GeSi$_{5}$C$_{6}$ [P3m1]
functional: HSE06@PBE
calculated lowest direct bandgap: 4.112 eV

TiGeSi [Fdd2]
functional: r2SCAN meta-GGA
calculated VBM–CBM gap: 0.0 eV

bismuth scandate [R3m]
functional: DFT (PBEsol)
average volume per atom: 14 Å^3/atom
expt.: BiScO3 (C2): volume = 13.73 Å³/atom (diffraction)

Re4Se3Te5 [P3m1, #156]
functional: rev-vdW-DF2
average DOS within approximately ±0.4 eV of the Fermi level: 0.837 states/eV per atom
near-E$_{F}$ spin polarization: 5.59 %
maximum site-projected spin moment: 0.482 μB

ZrO2 [Pbcn]
functional: r2SCAN meta-GGA
average volume per atom: 12 Å^3/atom
expt.: ZrO2 (P21/c): volume = 11.73 Å³/atom (298 K, diffraction)

In2TeN [R-3m]
functional: r2SCAN meta-GGA
average DOS within approximately ±0.2 eV of the Fermi level: 0.326 states/eV per atom
⟨v$_{F}$⟩: 8.032 10⁵ m/s

NbGaCGe [P3m1]
functional: PET-OMat-S (machine-learned potential)
ΔE$_{f}$: 0.5 eV/atom

cubic barium titanate [Pm-3m]
functional: rSCAN
remark: doubtful: it includes the strain energy of another functional's geometry
E − E(Amm2): 4.63 meV per atom

Ti$_{2}$ZrHfO$_{8}$ [Pm]
functional: DFT (PBE)
average volume per atom: 11 Å^3/atom

WMo6CrN8 [Pm], +1% biaxial strain in the (001) plane
functional: DFT-LDA
lattice parameter along the a axis: 4.897 Å
b-axis lattice constant: 2.827 Å
c: 11.11 Å
ρ$_{calc}$: 9.970 g cm⁻³
nearest-neighbor distance averaged over all atoms: 2.112 Å
shortest center-to-vertex distance in the N coordination polyhedron: 2.057 Å

CuNiCo$_{3}$ [R3m]
functional: DFT (PBEsol)
total magnetic moment per atom: 1.1 Bohr magnetons per atom

Pb3GeO4 [Cm]
functional: DFT-LDA
ΔE$_{f}$: -1.2 eV/atom

TiSiC$_{2}$ [P3m1], +1% biaxial strain in the (0001) plane
functional: DFT-LDA
strain energy: 2.801 meV per atom
half-trace of the in-plane stress tensor (compression negative): 3.898 GPa

Cd3Ga2SnO8 [Cm]
functional: DFT-LDA
lattice parameter along the a axis: 18.00 Å
b-axis lattice constant: 3.316 Å
c: 5.892 Å
ρ$_{calc}$: 6.885 g cm⁻³
nearest-neighbor distance averaged over all atoms: 2.007 Å
conventional unit-cell parameter β: 97.10 deg

SnRh [P2$_{1}$3], +1% uniaxial strain along [110], other dimensions held
functional: r2SCAN meta-GGA
nearest-neighbor distance averaged over all atoms: 2.699 Å
shortest center-to-vertex distance in the Rh coordination polyhedron: 2.695 Å
distance from rhodium to the furthest atom in its first coordination sphere: 3.203 Å

InV$_{2}$Se$_{2}$O$_{10}$ [P1]
functional: PBE+U
total magnetic moment per atom: 0.2 Bohr magnetons per atom

hexagonal yttrium orthoferrite [P6$_{3}$/mmc], +4.5% biaxial strain in the (0001) plane
functional: DFT (PBEsol)
remark: not the ground state
average DOS within approximately ±0.2 eV of the Fermi level: 0.474 states/eV per atom
near-E$_{F}$ spin polarization: 16.43 %
maximum site-projected spin moment: 2.999 μB
strain energy: 22.61 meV per atom
half-trace of the in-plane stress tensor (compression negative): 6.430 GPa

rock salt ytterbium telluride
functional: PET-OMat-S (machine-learned potential)
average volume per atom: 28 Å^3/atom
expt.: volume = 32.25 Å³/atom (diffraction)

AgBiNF [P3m1]
functional: rev-vdW-DF2
directionally averaged hole effective mass (harmonic mean): 1.110 m_e

FeCu [P-6m2], -3% biaxial strain in the (10-10) plane, other dimensions held
functional: DFT (PBE)
average DOS within approximately ±0.2 eV of the Fermi level: 0.755 states/eV per atom
⟨v$_{F}$⟩: 3.850 10⁵ m/s
near-E$_{F}$ spin polarization: -32.07 %
maximum site-projected spin moment: 2.295 μB
strain energy: 22.48 meV per atom
half-trace of the in-plane stress tensor (compression negative): -11.04 GPa
expt.: unstrained Fe0.5Cu0.5 (alloy, Fm-3m): ordered moment = 2.35 μB (for Fe, low-temperature saturation magnetization)

Al$_{2}$GaAs$_{3}$ [P3m1], -2% biaxial strain in the (11-20) plane
functional: HSE06@PBE
calculated VBM–CBM gap: 1.7 eV

GeSb$_{2}$SeTe$_{3}$, free-standing 2D crystal
functional: revPBE
remark: doubtful
electron affinity (EA): 4.7 eV

bismuth monobromide [C2/m]
functional: r²SCAN+D3(BJ)
average volume per atom: 35 Å^3/atom

YbZnS2 [R-3m]
functional: DFT (PBE)
remark: 4f levels left out
calculated VBM–CBM gap: 2.2 eV